First-principles data

r²SCAN predicts that the (0 1 1) face of WV₄Ti in C2/m, no. 12 has a WF of 3.7 eV.

r2SCAN+rVV10 predicts that the (011̄5) face of Ni₃Mg₂Si Laves phase (ISPIN = 1) has a WF of 4.2 eV.

r²SCAN gives the (1 0 1) face of PtCo₄ in I4/m, no. 87 a WF of 4.3 eV.

r²SCAN gives the (1 1 0) face of AlAg₂Sr₂ in Immm, no. 71 a WF of 2.3 eV.

r²SCAN predicts that the (1 1 2) face of InPd₆Nb in P4/mmm, no. 123 has a WF of 4.8 eV.

r²SCAN gives the (3 3 1) face of full-Heusler VCo₂Si a WF of 4.6 eV.

As measured, IrSrO3 (orthorhombic perovskite, Pnma) has a work function of 5.3 eV (film, XPS secondary electron cut-off). r²SCAN gives the (1 2 0) face of perovskite IrSrO₃ in Pnma, no. 62 a WF of 4.6 eV.

r²SCAN gives the (221) surface of ScCu2Al in Fm-3m a WF of 3.5 eV.